When alpha-AlF3 is calculated with DFT-PBEsol, the static εr is 4.8. Experimentally, it has a static permittivity of 6.
We ran DFT-PBEsol on Sc2O3 (P6/mmm) (on the lattice of Y2O3) and found that its calculated minimum direct energy gap is 1.574 eV. Experimentally, unstrained Sc2O3 (Ia-3) has a band gap of 6.3 eV.
When Ge3Si5 (Amm2) (-2% biaxial strain in the (100) plane) is calculated with HSE06@PBE (remark: doubtful: the step to a band edge, which was taken from another method's bands, may not hold here), the calculated minimum direct energy gap is 0.727 eV.
We ran DFT-PBE on Mn2CoNiSb2 (R3m) (+1.6% biaxial strain in the (11-20) plane) and found that its magnetization M is 1.17 μB per atom.
When In (P6/mmm) is calculated with LAK, the density of electronic states g(E) within roughly 0.2 eV on either side of the Fermi level is 0.542 states/eV per atom and the average Fermi velocity is 13.75 10⁵ m/s.
When Ti2VC2N (I4mm) is calculated with SCAN, the density of electronic states g(E) within roughly 0.2 eV on either side of the Fermi level is 0.406 states/eV per atom.
We ran PET-OMat-S (machine-learned potential) on WMoAl10 (P312) (+1.5% uniaxial strain along [1-100]) and found that its strain energy per atom is 2.266 meV per atom and its axial stress under uniaxial loading (tensile positive) is 3.165 GPa.
When SnGeTe2 (Pmn21) is calculated with rev-vdW-DF2, the average volume per atom is 30.0 Å^3/atom.
We ran DFT-PBEsol on Al3NO3 (R-3m) (+2% uniaxial strain along [0001], other dimensions held) and found that its average distance from each atom to its closest neighbor is 1.868 Å, its distance from aluminum to the closest atom in its first coordination shell is 1.844 Å and its longest Al–neighbour distance in the first coordination sphere is 1.990 Å.
We ran DFT-r2SCAN on HgMgSe2 (P3m1) (P3m1 order with 12% unlike pairs) and found that its crystal density is 5.688 g/cm3, its average distance from each atom to its closest neighbor is 2.615 Å, its unit-cell edge length a is 4.294 Å and its cell length c is 27.99 Å.
When AgAlSSe (Cc) (-0.75% biaxial strain in the (010) plane) is calculated with HSE06@PBE, the calculated Eg is 2.55 eV.
When a 2D form of Sn3Ge5S4Se4 is calculated with DFT-PBEsol, the hole conductivity effective mass (directional harmonic mean) is 0.193 m₀.
We ran HSE06@PBE on MgCl2 (P42/mnm) and found that its calculated minimum direct energy gap is 6.126 eV. As measured, MgCl2 (R-3m) has a band gap of 9.2 eV.
We ran DFT-PBE on MnFe6Pt (P4/mmm) (+1% uniaxial strain along [110]) and found that its density of electronic states g(E) within roughly 0.2 eV on either side of the Fermi level is 1.072 states/eV per atom, its degree of spin polarisation around EF is 16.04 % and its max. atomic spin moment ms is 2.407 μ_B.
We ran DFT-PBEsol on GaAlAsSb (R3m) (remark: without LO-TO splitting) and found that its maximum zone-center phonon frequency (no LO-TO splitting) is 352 1/cm.
When AgCo (P-6m2) is calculated with DFT-r2SCAN, the lowest zone-centre optic mode frequency (negative when imaginary) is 84.07 1/cm.
When Mg2CoGe2O7 (P-421m) is calculated with PBE+U, the formation energy from the elements is -2.14 eV atom⁻¹.
We ran PET-OMat-S (machine-learned potential) on PtNiGeSi (Pm) and found that its formation energy from the elements is -0.46 eV atom⁻¹.
We ran DFT-PBE on TaRuN2 (P3m1) and found that its formation energy from the elements is -0.26 eV atom⁻¹.
We ran DFT-PBEsol on Hf5Ga3 (P63/mcm) (+2.4% biaxial strain in the (0001) plane) and found that its calculated Eg is 0.00 eV.
When SrTiO2Se (Pmm2) is calculated with DFT-PBEsol (remark: doubtful), the me* is 0.44 m₀.
When Fe8Co7Ni (P4/mmm) is calculated with MEAM (force field), the B0 is 210 GPa.
We ran PBE+D3(BJ) on BiTaS2Se2 (Cm) (+3% uniaxial strain along [010]) and found that its unit-cell edge length a is 12.17 Å, its b lattice parameter is 3.697 Å, its cell length c is 6.567 Å, its crystal density is 6.950 g/cm3, its average distance from each atom to its closest neighbor is 2.542 Å and its distance from sulfur to the closest atom in its first coordination shell is 2.309 Å.
When Sr3ZrSn2O9 (P-3m1) is calculated with DFT-PBE, the crystal density is 5.789 g/cm3, the average distance from each atom to its closest neighbor is 2.223 Å, the unit-cell edge length a is 5.836 Å, the cell length c is 7.152 Å and the mean bond length between the Sr site and its 12 nearest neighbours is 2.919 Å.